Computed values

Formula, Space group, System, Theory, Remark, Result, experimental value
bcc Ta, -, -, PET-OMat-S (machine-learned potential), -, volume 18.2 Å3/atom, volume = 18.01 Å³/atom (diffraction)
ordered GaSb₀.₅As₀.₅, P4̄m2, "(2,2) superlattice", PET-MAD-S 1.6 (machine-learned potential), -, Debye temperature from elastic constants 286.6 K, -
ordered Mo₀.₅W₀.₅N, P3m1, "(2,2) superlattice", PBE, doubtful: it includes the strain energy of another functional's geometry, ΔE_f -0.30 eV/atom, -
Sr₂MgZnF₈, P4/mmm, "(2,2) superlattice", PBEsol+D3(BJ), doubtful: it includes the strain energy of another functional's geometry, ΔE_f -3.44 eV/atom, -
Co₄NiCu₃, P2, -, MACE-MPA-0 (machine-learned potential), -, modulus of rigidity (Hill average) 82.87 GPa; VRH-averaged elastic modulus E 215.0 GPa; ν_VRH 0.297; polycrystalline longitudinal sound velocity 5.682 km/s; polycrystalline transverse sound velocity 3.051 km/s; Debye temperature from elastic constants 451.9 K, -
MgFeS2O8, Amm2, 2 + 2 superlattice, PBE, -, average distance between Mg and its 6 nearest neighbours 2.123 angstrom, -
AlGaPAs, R3m, "(1,1) superlattice", HSE06@PBE, -, calculated band gap 2.05 eV, -
TaS₂, -, "atomically thin sheet, 180°-twisted bilayer, S-on-S stacking", PBE+D3(BJ), -, electronic DOS in a window of about ±0.2 eV centered on the Fermi energy 0.748 states/eV per atom; binding energy per unit area between the two layers 0.365 J/m2, -
NbS₂, -, atomically thin sheet, r2SCAN+rVV10, -, work function φ 6.23 eV, -
wurtzite GaAs, P6₃mc, -, GFN1-xTB (tight binding), -, incompressibility 54 GPa, GaAs (F-43m): bulk modulus = 75.5 GPa
Co₃Ni₃N₂, P312, "(2,2) superlattice", PBEsol, -, net magnetization 0.28 μ_B/atom, -
MoS2, -, "sheet, two layers, turned 180°, S over S", HSE03, -, IP 6.01 eV, -
SnGeS2, Cm, -, CHGNet 0.3.0 (machine-learned potential), doubtful: it relaxed to a cell whose proportions differ from the given one's by over 8%, volume 24.0 Å3/atom, -
PtPdSe4, P2/m, -, PBE+D3(BJ), -, volume 19.5 Å3/atom, -
ordered CdS₀.₅Se₀.₅, P3m1, -, LAK, doubtful: it includes the strain energy of another functional's geometry, ΔE_f -0.86 eV/atom, -
SbAsFeGaO₆, R3, "(1,1) superlattice", LDA, not the ground state, net magnetization 0.50 μ_B/atom, -
ordered AlSe₀.₅S₀.₅, -, "atomically thin sheet, bilayer, parallel stacking, Se over Al", PBE+D3(BJ), -, cell length a 3.639 angstrom; mean distance to the closest neighbouring atom 2.385 angstrom; distance between the outermost atomic planes 12.85 angstrom; center-to-center interlayer distance 8.024 angstrom, -
GdN, Fm-3m, -, PBEsol, -, cell length a 4.925 angstrom; ρ 9.525 g/cm3; mean distance to the closest neighbouring atom 2.462 angstrom; average distance between N and its 6 nearest neighbours 2.462 angstrom, "a = 4.97 Å (fcc), density = 9.1 g/cm³ (NaCl type)"
WTe₂, -, "atomically thin sheet, two monolayers in the same orientation, tellurium above tellurium", PBE, -, IP 4.65 eV, -
ZrBr4, P2/c, -, PET-OMAD-S+D3(BJ) (machine-learned potential), -, volume 29.5 Å3/atom, -
C, -, "atomically thin sheet, two stacked monolayers, same orientation, carbon over hollow sites", rev-vdW-DF2, -, binding energy per unit area between the two layers 0.333 J/m2, -
Zn4TeSSe2, P3m1, 1 + 1 superlattice, rev-vdW-DF2, -, calculated band gap 0.36 eV, -
ZrGeSi, Fdd2, -, MS2, -, electronic DOS in a window of about ±0.4 eV centered on the Fermi energy 0.331 states/eV per atom, -
Sb2SeTe2, -, "sheet, two layers, turned 180°, Te over Se", MS2, doubtful, IP 5.40 eV, -
FeMnPdNi, Pmmm, -, LDA, doubtful: it includes the strain energy of another functional's geometry, ΔE_f 0.15 eV/atom, -
BiSbSe₂Te, -, "atomically thin sheet, 2L, θ = 180°, Se atop Te", LDA, -, IP 5.47 eV, -
NbWS2Se2, Pm, -, rev-vdW-DF2, -, electronic DOS in a window of about ±0.4 eV centered on the Fermi energy 0.442 states/eV per atom, -
Li₂TaNbO₆, R3, "(2,2) superlattice", PBEsol, doubtful, electron effective mass 1.44 m₀, -
Mg₃In₃SiGe, Pm, "(1,1) superlattice", PBE, -, average distance between Si and its 9 nearest neighbours 2.914 angstrom; average distance between Ge and its 9 nearest neighbours 2.955 angstrom, -
ordered Ga₀.₇₅Al₀.₂₅As, Amm2, -, PBEsol, -, hole effective mass m_h* harmonically averaged over directions 0.104 m₀, -
SnGeSi₂O₈, Pm, "(1,1) superlattice", PBEsol, -, ΔE_f -2.16 eV/atom, -
ordered InP₀.₅As₀.₅, P4̄m2, -, PBE, -, ρ 4.972 g/cm3; mean distance to the closest neighbouring atom 2.616 angstrom; cell length a 4.296 angstrom; c-axis length 6.071 angstrom; average distance between As and its 4 nearest neighbours 2.661 angstrom, -